Simulation summary

compound	space group	functional	volume [Å³ per atom]	measured
Y3IrAl3Ge2	P-62m	DFT-r2SCAN	20	-
BaMg3Pd2	Cmcm	DFT-r2SCAN	23	-
Ba4Ir2Ga3	C2/m	DFT-r2SCAN	29	-
Mg6ZnFeO8	Cmmm	r2SCAN+U	9	-
Li4Y3NpTe8	R-3m	r2SCAN+rVV10	29	-
LiSrGdSe3	C2/m	r2SCAN+rVV10	26	-
KMo2P3O14	P2_1	DFT-r2SCAN	15	-
lithium strontium orthosilicate	I-42m	DFT-r2SCAN	11	-
Li4HP5O15	P-1	DFT-r2SCAN	10	-
CsTlSnCl6	P312	r2SCAN+rVV10	37	-
RhIr2Pd	R-3m	DFT-r2SCAN	14	-
Rb2Zn5Sb4	Cmcm	r2SCAN+rVV10	26	volume = 26.49 Å³/atom (200 K, diffraction)
MgCuAg14	Amm2	DFT-r2SCAN	17	-
C12H14MnN4O14	P-1	r2SCAN+U+rVV10	9	volume = 9.99 Å³/atom (297 K, diffraction)
C10H7BrN2O2	P-1	r2SCAN+rVV10	11	volume = 11.11 Å³/atom (153 K, diffraction)
InO2H	Pnnm	DFT-r2SCAN	10	InO2H (Pmn21): volume = 9.80 Å³/atom (diffraction)
Ti3PtBe8	R3m	DFT-r2SCAN	11	-
magnesium thiochromite	P-3m1	r2SCAN+rVV10	17	-
Mg5Rh3	Cmmm	DFT-r2SCAN	16	-
Na2TlPuI6	R3	r2SCAN+rVV10	41	-
Cs4As2O7	C2	DFT-r2SCAN	22	-
rutile-type zirconia	P4_2/mnm	DFT-r2SCAN	13	ZrO2 (P21/c): volume = 11.74 Å³/atom (diffraction)
CsCdAsBr6	P312	r2SCAN+rVV10	38	-
Ba2Cu7(AsO4)6	P-1	r2SCAN+U	13	volume = 12.82 Å³/atom (diffraction)
NbWIr2	P4/mmm	DFT-r2SCAN	15	-
C15H20O4	P2_1	r2SCAN+rVV10	8	-
Ba5(PO4)3F	P63/m	DFT-r2SCAN	17	-
IrPd2Zn3	P4/mmm	DFT-r2SCAN	14	-
CsRbTcO4	P2_1/m	DFT-r2SCAN	21	-
KNaOsF6	P312	DFT-r2SCAN	17	-
LaMnInSe3	P21/m	r2SCAN+rVV10	28	-
ErRuGa3	Pm-3m	DFT-r2SCAN	17	-